First-principles data

hybrid DFT (HSE06) predicts that Rb3Sb2Br9 in P-3c1 has a calculated direct gap E_g^dir of 2.55 eV. In experiments on Rb3Sb2Br9 (P-3m1), the optical gap is 2.48 eV.
r2SCAN+U+rVV10 predicts that Cu(CO₂)(BF₄) in C2 has a calculated direct gap E_g^dir of 3.31 eV.
HSE06+D3 predicts that BaCuAuO₄ in C2/m has a calculated direct gap E_g^dir of 2.80 eV, a calculated E_g^SOC of 2.24 eV, a ρ_calc of 6.89 g/cm^3 and a decomposition energy ΔE_d (compound minus competing phases) of 83 meV/atom.
hybrid DFT (HSE06) gives KSbSe₂ in Cc a calculated direct gap E_g^dir of 2.12 eV and a calculated E_g^SOC of 1.96 eV.
hybrid DFT (HSE06) predicts that NF₃·3HF in R3̄ has a calculated direct gap E_g^dir of 9.50 eV.
hybrid DFT (HSE06) predicts that SrAs₂O₆ in P3̄1m has a calculated direct gap E_g^dir of 5.87 eV.
B3LYP gives Pb₂HfO₄ in Pbam a calculated direct gap E_g^dir of 3.32 eV, a calculated E_g^SOC of 3.21 eV, a ρ_calc of 8.61 g/cm^3 and a decomposition energy ΔE_d (compound minus competing phases) of 92 meV/atom.
r2SCANh predicts that Pb2Bi2Ti4O13 in Imm2 has a calculated direct gap E_g^dir of 2.36 eV, a calculated E_g^SOC of 1.62 eV, a ρ_calc of 7.57 g/cm^3 and a decomposition energy ΔE_d (compound minus competing phases) of 57 meV/atom.
hybrid DFT (HSE06) predicts that InPaO₃ in Pm3̄m has a calculated direct gap E_g^dir of 3.21 eV, a calculated E_g^SOC of 3.17 eV, a ρ_calc of 7.88 g/cm^3 and a decomposition energy ΔE_d (compound minus competing phases) of 167 meV/atom.
DFT (r2SCAN) gives LBO in P2₁ a calculated direct gap E_g^dir of 7.77 eV. When LiB3O5 (Pna21) is measured, the band gap is 7.78 eV (298 K, direct).
DFT (PBEsol) gives TlTaO₃ in Pm3̄m a calculated direct gap E_g^dir of 0.61 eV.
hybrid DFT (HSE06) predicts that ordered AgIn₀.₅Ga₀.₅TeSe in Pc has a calculated direct gap E_g^dir of 1.27 eV.
r2SCAN+U gives Rb₃CuO₂ in P4₁2₁2 a calculated direct gap E_g^dir of 2.09 eV.
hybrid DFT (HSE06) predicts that MgCN2 in R-3m has a calculated direct gap E_g^dir of 5.87 eV, a ρ_calc of 2.45 g/cm^3 and a decomposition energy ΔE_d (compound minus competing phases) of -267 meV/atom.
hybrid DFT (HSE06) gives ordered MgTe₀.₈S₀.₂ in I4̄m2 a calculated direct gap E_g^dir of 3.06 eV.
hybrid DFT (HSE06) gives Ba₂Ca₂Zn₃As₃F₅ in P4/nmm a calculated direct gap E_g^dir of 1.38 eV.
hybrid DFT (HSE06) predicts that chalcopyrite cadmium tin diphosphide has a calculated direct gap E_g^dir of 1.14 eV. Experiment gives it a band gap of 1.17 eV (chalcopyrite, direct, lowest interband transition A).
hybrid DFT (HSE06) predicts that aluminium oxide in C2/m has a calculated direct gap E_g^dir of 5.59 eV. When Al2O3 (R-3c) is measured, the band gap is 8.8 eV.
hybrid DFT (HSE06) predicts that stannite Cu₂ZnSiTe₄ has a calculated direct gap E_g^dir of 1.11 eV. Measurements on it find a band gap of 1.47 eV (tetragonal).
hybrid DFT (HSE06) predicts that indium sulphide in P3₁12 has a calculated direct gap E_g^dir of 1.81 eV. When In2S3 (β, I41/amd) is measured, the smallest direct gap is 2.03 eV (300 K, optical).
hybrid DFT (HSE06) predicts that Hf3Zr4GeO16 in P-4 has a calculated direct gap E_g^dir of 5.99 eV, a ρ_calc of 7.78 g/cm^3 and a decomposition energy ΔE_d (compound minus competing phases) of 26 meV/atom.
hybrid DFT (HSE06) gives CaZnGaAs₂ in R3̄m a calculated direct gap E_g^dir of 0.56 eV.
hybrid DFT (HSE06) gives YZnPO in R3̄m a calculated direct gap E_g^dir of 2.07 eV, a calculated E_g^SOC of 1.99 eV, a ρ_calc of 5.07 g/cm^3 and a decomposition energy ΔE_d (compound minus competing phases) of -26 meV/atom.
hybrid DFT (HSE06) gives Cs₂CdSnTe₄ in C2/c a calculated direct gap E_g^dir of 1.35 eV and a calculated E_g^SOC of 1.22 eV.